CoNi2Al3 (P4/mmm) (-1% equibiaxial strain in (001)) was studied in DFT (LDA), where its density of states within about 0.4 eV of the Fermi energy equals 0.480 states/eV per atom, its maximum local spin moment equals 0.000 μB, its elastic strain energy equals 1.291 meV atom⁻¹ and its average in-plane stress (tensile positive) equals -1.988 GPa.

Within SevenNet-l3i5 (machine-learned potential), RbLaRu2O6 (P4/mmm) is found to have an elastic stiffness constant C44 of 61.58 GPa, a Poisson's ratio (Voigt–Reuss–Hill average) of 0.332, a polycrystalline P-wave velocity of 6.123 km s⁻¹, a transverse acoustic velocity v_T in polycrystalline form of 3.074 km s⁻¹ and a Debye temperature from elastic wave velocities of 438.1 K.

Within DFT (PBEsol), Ca2TiSnO6 (I4/m) (in the Sr2TiSnO6 lattice) is found to have a mean NN distance of 2.086 Å and a mean Ca-site bond distance (CN = 12) of 2.824 Å.

Within RPBE, hexagonal diamond (carbon) (+0.8% equibiaxial strain in (0001)) is found to have a calculated lowest direct bandgap of 4.828 eV. In experiments on unstrained C (diamond, Fd-3m), the smallest direct gap is 7.4 eV (298 K).

PdAu (Pm-3m) was studied in EAM (force field), where its elastic stiffness constant C11 equals 155.3 GPa, its elastic stiffness constant C12 equals 168.1 GPa and its elastic stiffness constant C44 equals 69.77 GPa.

fcc tantalum was studied in DFT (r2SCAN), where its density of states within about 0.2 eV of the Fermi energy equals 1.108 states/eV per atom and its Fermi-surface average of v_F equals 5.802 10⁵ m/s.

Within DFT (LDA), CrBiMoSb3 (Pm) is found to have a magnetic moment of 0.45 μ_B/atom.

alpha-germanium telluride was studied in DFT (LDA), where its elastic stiffness constant C33 equals 64.15 GPa, its elastic stiffness constant C44 equals 46.81 GPa, its Poisson's ratio (Voigt–Reuss–Hill average) equals 0.196, its polycrystalline P-wave velocity equals 3.864 km s⁻¹, its transverse acoustic velocity v_T in polycrystalline form equals 2.377 km s⁻¹ and its Debye temperature from elastic wave velocities equals 265.9 K. As measured, it has a Poisson's ratio of 0.27 (resonant ultrasound spectroscopy at room temperature), a longitudinal speed of sound of 3.3 km/s (polycrystal, resonant ultrasound spectroscopy), a transverse speed of sound of 1.8 km/s (polycrystal, resonant ultrasound spectroscopy) and a Debye temperature of 205 K (trigonal, distorted NaCl, calorimetric, three-dimensional Debye fit, 50 K to room temperature).

Within GW (G0W0 from PBE), ZrSSe (P3m1) (under uniaxial strain of +2.4% in the [11-20] direction) is found to have a calculated lowest direct bandgap of 1.803 eV.

Within BLYP, MgZnO2 (R-3m) (-4.5% biaxial strain in the (0001) plane) is found to have a mean atomic volume of 9.5 Å³/atom.

Ti6Co16Ge7 (Fm-3m) was studied in DFT (PBE), where its maximum local spin moment equals 0.000 μB.

An isolated sheet of MoSeTe (in-plane strain: +2.4%, biaxial) was studied in WC, where its calculated electronic band gap equals 1.13 eV.